Computed values

AgCuC2 (C2/m)
functional: SOGGA
enthalpy of formation: 1.84 eV atom⁻¹

V-Ni-Pd compound V4NiPd (Cmmm, orthorhombic), +3% isotropic strain within the (001) plane
functional: rMS-RPBEl
average DOS within approximately ±0.2 eV of the Fermi level: 1.094 states/eV per atom

Ni-Cu compound Ni5Cu (P4/mmm, tetragonal), cell parameters taken from Ni5Ag
functional: DFT-r2SCAN
average DOS within approximately ±0.2 eV of the Fermi level: 1.191 states/eV per atom
spin polarization near EF: -72.34 %
maximum local spin moment: 0.846 μB

Rb2MgSnSe4 (I-4)
functional: DFT-r2SCAN
enthalpy of formation: -1.16 eV atom⁻¹

Sc-Pd-Zn-Sn compound ScPdZnSn (F-43m, cubic)
functional: HSE12s+SOC
V/N: 17.9 Å³/atom

RbCsCaH4 (rubidium cesium calcium hydride) (I4mm, tetragonal)
functional: AFQMC
cohesive energy per atom: 2.255 eV atom⁻¹

ScYSb2O8 (I-4m2, tetragonal)
functional: DFT-PBEsol
average high-frequency dielectric constant: 4.439
polarization-averaged long-wavelength refractive index: 2.107
birefringence (ne − no): 0.209

Au2CdGeS3Se (Cm)
functional: SevenNet-0 (machine-learned potential)
polycrystalline shear modulus in the Voigt-Reuss-Hill approximation: 6.82 GPa
VRH Young's modulus: 18.42 GPa
Poisson's ratio (Voigt–Reuss–Hill average): 0.350
longitudinal acoustic velocity (polycrystalline average): 2.167 km/s
S-wave velocity of the polycrystalline material: 1.042 km/s
Debye temperature from elastic constants: 119.4 K

zircon-type VLuO4, +2.4% biaxial strain parallel to (001), zero out-of-plane strain
functional: DFT-r2SCAN
lowest optical phonon frequency at Γ (imaginary shown as negative): 99.16 cm⁻¹

Co-Cu-Ag-Al compound Co4CuAgAl2 (Cmmm, orthorhombic), +1.5% isotropic strain within the (001) plane
functional: mBEEF
magnetic moment: 0.75 μ_B/atom

As2O2Te (I4/mmm, tetragonal)
functional: MACE-MPA-0 (machine-learned potential)
V/N: 16.0 Å³/atom

Pd-Ni-Sn compound PdNi2Sn4 (R-3m, rhombohedral), 16 GPa
functional: DFT-r2SCAN
calculated energy band gap: 0.00 eV

Pb3Si4Ge7 (R3m, rhombohedral), cell parameters taken from Sn3Si4Ge7
functional: r²SCAN+SOC
average DOS within approximately ±0.4 eV of the Fermi level: 0.141 states/eV per atom

SrPb3Te4 (Cmmm)
functional: DFT-r2SCAN
remark: without LO-TO splitting
top zone-centre optical mode: 124 cm⁻¹

CsKPbF6 (P3m1), -3% biaxial strain in the (0001) plane
functional: SevenNet-0 (machine-learned potential)
V/N: 19.2 Å³/atom

Sc-Rh-Ga compound ScRhGa (P-6m2, hexagonal)
functional: DFT (LDA)
average DOS within approximately ±0.2 eV of the Fermi level: 0.681 states/eV per atom
average Fermi velocity: 4.445 10⁵ m/s

VRh3 (Pm-3m), +1.5% uniaxial strain along [111], other dimensions held
functional: HSE12
remark: without LO-TO splitting
top zone-centre optical mode: 256 cm⁻¹

Pd2SrSiSb (I4mm, tetragonal)
functional: DFT-r2SCAN
calculated density: 7.150 g/cm^3
average nearest-neighbor distance ⟨dNN⟩: 2.681 Å
a-axis lattice constant: 4.454 Å
cell parameter along the c axis: 10.54 Å
average distance from the Sb site to its 5 nearest neighbors: 2.700 Å

In3GaAl2N6 (indium gallium aluminum nitride) (P3m1, trigonal)
functional: DFT-HSE06
enthalpy of formation: -0.44 eV atom⁻¹

ordered InP0.5As0.5 (I-42d, tetragonal)
functional: DFT-PBEsol
polycrystalline shear modulus in the Voigt-Reuss-Hill approximation: 28.92 GPa
VRH Young's modulus: 74.85 GPa
elastic modulus C11: 85.77 GPa
elastic modulus C12: 47.92 GPa
elastic modulus C13: 48.06 GPa
elastic modulus C33: 85.53 GPa

Cs3Au2Br (cesium gold bromide) (P4/mmm, tetragonal)
functional: PBEsol+D3(BJ)
remark: doubtful: it includes the strain energy of another functional's geometry
enthalpy of formation: -0.76 eV atom⁻¹

Mg-Cd-Sc-In compound Mg2CdSc6In3 (C2/m, monoclinic), +2.4% biaxial strain parallel to (100), zero out-of-plane strain
functional: PET-MAD-S 1.6 (machine-learned potential)
remark: without LO-TO splitting
top zone-centre optical mode: 272 cm⁻¹

Rb2CP2 (C2/m, monoclinic)
functional: DFT-r2SCAN
electron band mass: 1.21 m_e

YTaO4 (yttrium tantalum oxide) (Cmc21, orthorhombic)
functional: DFT-r2SCAN
V/N: 13.2 Å³/atom
experiment: YTaO4 (P2/c): volume = 12.22 Å³/atom (diffraction)

Na2ZrSe3 (sodium zirconium selenide) (C2/m, monoclinic)
functional: PET-OMAD-S (machine-learned potential)
V/N: 23.5 Å³/atom
experiment: volume = 23.81 Å³/atom (diffraction)

ordered Ga0.4Al0.6N (I4/mmm, tetragonal), 4 GPa
functional: DFT-PBEsol
lowest optical phonon frequency at Γ (imaginary shown as negative): 146.5 cm⁻¹
average lattice thermal conductivity at room temperature: 27.43 W/mK
κph(300 K) perpendicular to the c axis: 30.16 W/mK
Tr(κL)/3 at room temperature with zero isotopic mass variance: 27.61 W/mK

Hf-In compound Hf5In (P-62m, hexagonal)
functional: DFT-HSE06
enthalpy of formation: -0.07 eV atom⁻¹

Sr-Ni-Au-Cd compound SrNiAuCd (R3m, rhombohedral)
functional: DFT-r2SCAN
lowest optical phonon frequency at Γ (imaginary shown as negative): 71.14 cm⁻¹

Sr2KO6I (R-3, rhombohedral), +0.75% isotropic strain within the (11-20) plane
functional: DD-RSH-CAM
calculated Eg^dir: 7.438 eV

TaVIr2O8 (tantalum vanadium iridium oxide) (Immm, orthorhombic)
functional: HISS
V/N: 10.6 Å³/atom

RuW2MoCN (Imm2, orthorhombic)
functional: DFT (LDA)
average DOS within approximately ±0.4 eV of the Fermi level: 0.601 states/eV per atom

Zr3MoIn2C2 (P3m1)
functional: r²SCAN+SOC
V/N: 17.3 Å³/atom